InAlPAs in P3m1, no. 156, +4.5% uniaxial strain along [11-20], other dimensions held; PET-MAD-S 1.6 (machine-learned potential) (remark: without LO-TO splitting); highest zone-center phonon 361 cm-1
ZrRuN₂ in R3̄m, no. 166, -2% biaxial strain in the (0001) plane; PBE (remark: without LO-TO splitting); highest zone-center phonon 598 cm-1
actinium dihydride in Fm3̄m, no. 225, -2.25% uniaxial strain along [111]; r2SCAN (remark: without LO-TO splitting); highest zone-center phonon 968 cm-1
SnPb₃ in P4̄m2, no. 115; PET-MAD-S 1.6 (machine-learned potential) (remark: without LO-TO splitting); highest zone-center phonon 148 cm-1
Sr2PbTiO6 in Amm2; SevenNet-l3i5 (machine-learned potential) (remark: without LO-TO splitting); highest zone-center phonon 701 cm-1
ordered Al₀.₂₅In₀.₇₅Sb in P4̄3m, no. 215; r2SCAN (remark: without LO-TO splitting); highest zone-center phonon 291 cm-1
Hg₃S₂Se in P31m, no. 157; Stillinger-Weber (force field) (remark: without LO-TO splitting); highest zone-center phonon 343 cm-1
Al2PSb in P3m1, at 3 GPa; PET-MAD-S 1.6 (machine-learned potential) (remark: without LO-TO splitting); highest zone-center phonon 429 cm-1
K₄PtNiH₄ in P4/mmm, no. 123, -3% uniaxial strain along [110]; PBEsol (remark: without LO-TO splitting); highest zone-center phonon 1980 cm-1
yttrium orthoaluminate in R3̄c, no. 167; PBEsol (remark: without LO-TO splitting); highest zone-center phonon 763 cm-1
SiGeC2 in P-6m2, -2.25% biaxial strain in the (10-10) plane; vdW-DF-C09 (remark: without LO-TO splitting); highest zone-center phonon 955 cm-1
hafnon (hafnium silicate), +3.38% shear strain between [100] and [001]; PBE (remark: without LO-TO splitting); highest zone-center phonon 982 cm-1 [experimental value: unstrained HfSiO4 (I41/amd): highest zone-centre phonon = 1022 cm⁻¹ (powder, Raman spectroscopy)]
ordered Al₀.₂₅In₀.₇₅As in P4̄3m, no. 215, on the lattice of AlGa3As4; PBEsol (remark: without LO-TO splitting); highest zone-center phonon 412 cm-1
BaMnAsBi in I4/mmm, no. 139; PBE (remark: without LO-TO splitting); highest zone-center phonon 202 cm-1
RuCoSi₄ in R3̄m, no. 166; PET-OMat-S (machine-learned potential) (remark: without LO-TO splitting); highest zone-center phonon 335 cm-1
ordered Al₀.₅Ga₀.₅N in P3m1, no. 156, -2% biaxial strain in the (11-20) plane; PET-MAD-S 1.6 (machine-learned potential) (remark: without LO-TO splitting); highest zone-center phonon 742 cm-1
sulvanite Cu3NbS4 in P-43m, +1% uniaxial strain along [001]; PBEsol (remark: without LO-TO splitting); highest zone-center phonon 431 cm-1 [experimental value: unstrained Cu3NbS4 (P-43m): highest zone-centre phonon = 440 cm⁻¹ (infrared reflectivity)]
HfZrO4 in Pc, -0.8% biaxial strain in the (001) plane; PET-OMAD-S (machine-learned potential) (remark: without LO-TO splitting); highest zone-center phonon 722 cm-1
w-BN in P63mc, -2.25% biaxial strain in the (0001) plane, other dimensions held; PET-OMat-S (machine-learned potential) (remark: without LO-TO splitting); highest zone-center phonon 1151 cm-1 [experimental value: unstrained BN (hexagonal, AA' stacking, P63/mmc): highest zone-centre phonon = 1366 cm⁻¹ (Raman spectroscopy)]
wurtzite aluminum phosphide, on the lattice of GaP; PBE (remark: without LO-TO splitting); highest zone-center phonon 427 cm-1
SiSn in Pmma; PBEsol (remark: without LO-TO splitting); highest zone-center phonon 402 cm-1
cubic perovskite cesium cadmium chloride; PBEsol (remark: without LO-TO splitting); highest zone-center phonon 234 cm-1
CdCl2-type nickel chloride, -1.5% biaxial strain in the (0001) plane; MACE-MPA-0+D3(BJ) (machine-learned potential) (remark: without LO-TO splitting); highest zone-center phonon 261 cm-1
ScGaZnO4 in R3m, on the lattice of InGaZnO4; CHGNet 0.3.0 (machine-learned potential) (remark: without LO-TO splitting); highest zone-center phonon 563 cm-1